At the HSE06+D3 level, COS in R3m (at 2 GPa) (remark: without LO-TO splitting) shows a highest zone-center phonon of 2096 cm-1. In experiments on COS (R3m), the highest zone-centre phonon is 2004 cm⁻¹ (film, 65 K, infrared transmission at normal incidence).

According to DFT (r2SCAN), Eu2STe in P4/mmm has a mean Fermi velocity of 0.444 10⁵ m/s, a spin polarisation near the Fermi level of 99.02 % and a largest spin moment on one atom of 6.551 μB.